Computed values

1. LiSi2P3 [Imm2], +2.25% shear strain between [001] and [100]: SevenNet-l3i5 (machine-learned potential) (remark: without LO-TO splitting) ω_max(Γ) 489 cm-1
2. BaSi2 [P4332], -1.2% biaxial strain in the (001) plane: PBEsol (remark: without LO-TO splitting) ω_max(Γ) 380 cm-1; vs experimental value: BaSi2 (orthorhombic, Pnma): highest zone-centre phonon = 486 cm⁻¹ (film, Raman microscopy)